We ran WC on InGaAlP<sub>3</sub> [P3m1, No. 156] (remark: doubtful: it includes the strain energy of another functional's geometry) and found that its formation energy is -0.4 eV atom⁻¹. When Ta3Se3S [Cm] is calculated with MACE-MPA-0 (machine-learned potential), the formation energy is -0.7 eV atom⁻¹. We ran r2SCAN on Ga<sub>2</sub>AlP<sub>2</sub>As [P3m1, No. 156] and found that its formation energy is -0.6 eV atom⁻¹. We ran r2SCAN on Ga<sub>4</sub>AlP<sub>5</sub> [I-4, No. 82] (remark: doubtful: it includes the strain energy of another functional's geometry) and found that its formation energy is -0.6 eV atom⁻¹. When MnP-type NiSi is calculated with PBE, the formation energy is -0.5 eV atom⁻¹. As measured, it has a formation enthalpy of -86.3 kJ/mol. We ran LDA on TiP-type ZrAs [P63/mmc] (remark: doubtful: it includes the strain energy of another functional's geometry) and found that its formation energy is -1.3 eV atom⁻¹. When Hf<sub>5</sub>ZrN<sub>6</sub> [P-6m2, No. 187] is calculated with PET-OMAD-S (machine-learned potential), the formation energy is -1.9 eV atom⁻¹. When a sheet of TaWS2Te2 [Cm] (1 layer) is calculated with LDA (remark: doubtful: it includes the strain energy of another functional's geometry), the formation energy is -0.5 eV atom⁻¹. We ran PBE on a two-dimensional structure of Sn<sub>4</sub>Pb<sub>3</sub>GeSe<sub>8</sub> and found that its formation energy is -0.4 eV atom⁻¹. We ran MACE-MPA-0 (machine-learned potential) on Na<sub>3</sub>BN<sub>2</sub> [P2<sub>1</sub>/c, No. 14] and found that its formation energy is -0.6 eV atom⁻¹. When WTiC<sub>2</sub> [R-3m, No. 166] is calculated with PET-OMAD-S (machine-learned potential), the formation energy is -0.5 eV atom⁻¹. When LiCuClBr [P3m1, No. 156] is calculated with r2SCAN, the formation energy is -1.2 eV atom⁻¹. We ran PBEsol on GeSSe [Pc] (remark: doubtful: it includes the strain energy of another functional's geometry) and found that its formation energy is -0.3 eV atom⁻¹. When Fe<sub>3</sub>Mo [Fm-3m, No. 225] is calculated with SevenNet-0 (machine-learned potential), the formation energy is 0.0 eV atom⁻¹. We ran rev-vdW-DF2 on Sc<sub>2</sub>InN<sub>3</sub> [P-3m1, No. 164] (remark: doubtful: it includes the strain energy of another functional's geometry) and found that its formation energy is -1.3 eV atom⁻¹. We ran PBEsol on NbCoSn half-Heusler and found that its formation energy is -0.4 eV atom⁻¹.